| Crystal | Symmetry | System | Functional | Remark | Result | experimental value |
|---|---|---|---|---|---|---|
| LaCoGeN | P4/nmm | (100) surface, 9.6 Å thick film | r2SCAN+rVV10 | - | vacuum work function 3.18 eV | - |
| WMoCr | P3m1 | (11-20) surface, 8.6 Å thick film | r2SCAN | - | calculated energy gap 0.00 eV | - |
| yttrium(III) fluoride (YF3) | P-3c1 | - | r2SCAN | - | cell volume per atom 11.5 Å³ per atom | YF3 (Pnma): volume = 11.95 Å³/atom (diffraction) |
| NbRhNi2 | Pmmn | (001) surface, 9.2 Å thick film | HSE06 | doubtful: it includes the strain energy of another functional's geometry | surface energy 2.79 J/m2 | - |
| chalcopyrite AgInSe2 | I-42d | Re substituting for Ag, 1 in 10 | r2SCAN | - | a-axis lattice constant 6.118 Å; cell parameter along the c axis 12.03 Å; average bond length at the dopant site (4 nearest neighbors) 2.392 Å; per-atom volume change ΔV/V0 0.199 % | - |
| Pd8AgZn2 | C2/m | - | optPBE-vdW | doubtful: it includes the strain energy of another functional's geometry | ΔHf -0.23 eV atom⁻¹ | - |
| LiLa2AuO2Te2 | P-4m2 | substitutional S impurity at the O site (site 2 of 2), 1 out of 8 | r2SCAN | - | a-axis lattice constant 4.304 Å; cell parameter along the c axis 9.694 Å; average bond length at the dopant site (4 nearest neighbors) 2.673 Å; per-atom volume change ΔV/V0 3.110 % | - |
| La4Te2SeS | P2/m | - | HSE06 | - | Debye temperature derived from elastic moduli 243.8 K | - |
| Ta2Cr | I4/mmm | (001) surface, 9.7 Å film | r2SCAN | - | surface energy 2.65 J/m2 | - |
| BaSrPd2P2 | P-3m1 | (11-20) surface, 4.1 Å thick film | mBEEF | - | vacuum work function 2.46 eV | - |
| Ru3FeGa2 | P4/mmm | Os substituting for Fe, 1 in 4 | BEEF-vdW | - | average DOS within approximately ±0.4 eV of the Fermi level 0.789 states/eV per atom; near-EF spin polarization 1.46 %; net spin magnetic moment per cell 1.452 Bohr magnetons; highest spin magnetic moment among all atomic sites 2.610 Bohr magnetons | - |
| Cd3ZnTe4 | Pm | neutral Te vacancy (site 3 of 4), 32-atom cell | SG4 | - | calculated max. energy gap near EF 1.212 eV; calculated ε(lowest unoccupied) − ε(highest occupied) 1.212 eV | - |
| Au3In4Sn2 | I-4m2 | neutral C interstitial defect, pure-element reservoirs, 45-atom supercell | r2SCAN | doubtful | formation energy E_f 3.75 eV | - |
| YZrAs | P4/nmm | (100) surface, 8.1 Å film | vdW-DF-cx | - | vacuum work function 3.66 eV | - |
| YZr5N6 | C2/m | neutral Zr vacancy defect (site 2 of 3), pure-element reservoirs, 36-atom supercell | r2SCAN | - | formation energy E_f 2.78 eV | - |
| CdIn2GeN4 | I-42m | neutral Cd vacancy defect, pure-element reservoirs, 32-atom supercell | LDA | doubtful: it includes the strain energy of another functional's geometry | formation energy E_f 4.04 eV | - |
| Zr2BN | Cmcm | (100) surface, 8.3 Å thick film | r2SCAN | - | calculated energy gap 0.00 eV | - |
| CsO3Br | R3m | Se substituting for Br, 1 in 9 | HSE06 | - | calculated max. energy gap near EF 3.463 eV; calculated ε(lowest unoccupied) − ε(highest occupied) 2.314 eV; net spin magnetic moment per cell 1 Bohr magnetons; highest spin magnetic moment among all atomic sites 0.199 Bohr magnetons | - |
| BaCa2MgSe4 | Cmcm | substitutional As impurity at the Se site (next to 4 Ca), 1 out of 16 | LDA | doubtful: it includes the strain energy of another functional's geometry | substitution energy E_sub 2.98 eV | - |
| ZrTeS2 | Pm | - | MN12-SX | - | calculated energy gap 0.00 eV | - |
| Mg2IrInO6 | R3 | substitutional Fe impurity at the Ir site, 1 out of 4 | r2SCAN | not the ground state | a-axis lattice constant 5.192 Å; cell parameter along the c axis 13.97 Å; average bond length at the dopant site (6 nearest neighbors) 1.888 Å; per-atom volume change ΔV/V0 -1.319 % | - |
| Sr3Fe2CoO9 | P-3m1 | K substituting for Sr (site 2 of 2), 1 in 9 | SOGGA | doubtful: it includes the strain energy of another functional's geometry | substitution energy E_sub 4.69 eV | - |
| CuInSTe | Cc | (010) surface, 12.4 Å thick film | WC | - | valence band maximum below the vacuum level 4.96 eV | - |
| La8Ir3Te4Se | R-3m | neutral Se-on-Ir antisite defect, pure-element reservoirs, 32-atom supercell | PBEsol | - | formation energy E_f -3.04 eV | - |
| SrAu3Ga | P4/nmm | - | LDA | doubtful: it includes the strain energy of another functional's geometry | ΔHf -0.56 eV atom⁻¹ | - |
| MnPd9Ni2 | P4/mmm | neutral Mn-on-Ni antisite, 48-atom cell | N12 | - | average DOS within approximately ±0.4 eV of the Fermi level 1.365 states/eV per atom; near-EF spin polarization -22.36 %; net spin magnetic moment per cell 33.38 Bohr magnetons; highest spin magnetic moment among all atomic sites 3.809 Bohr magnetons | - |
| ScGaO3 | P6_3/mmc | neutral H interstitial defect, pure-element reservoirs, 30-atom supercell | PBEsol | - | formation energy E_f 1.02 eV | - |
| Mg4PdZn2 | R-3m | substitutional Pb impurity at the Mg site (7-fold site), 1 out of 16 | LDA | - | average DOS within approximately ±0.4 eV of the Fermi level 0.335 states/eV per atom | - |
| CdZn3Se2Te2 | Pmm2 | substitutional As impurity at the Se site (next to 4 Zn), 1 out of 8 | AK13 | - | calculated max. energy gap near EF 2.000 eV; calculated ε(lowest unoccupied) − ε(highest occupied) 0.000 eV | - |
| W3S4Te2 | Cm | 2D sheet, 1-layer | rVV10 | - | energy of cleavage 0.49 J/m2 | - |
| Ag4Cd2SiGeS8 | Pm | - | LDA | - | harmonic average of the effective mass of holes over crystal directions 0.462 m_0; energy relative to the composition-weighted average of Ag2CdSiS4 and Ag2CdGeS4 in their Pmn21 forms 0.588 meV/atom | - |
| antiperovskite La3InO | Pm-3m | neutral La vacancy, 40-atom cell | WC | - | average DOS within approximately ±0.4 eV of the Fermi level 0.728 states/eV per atom | - |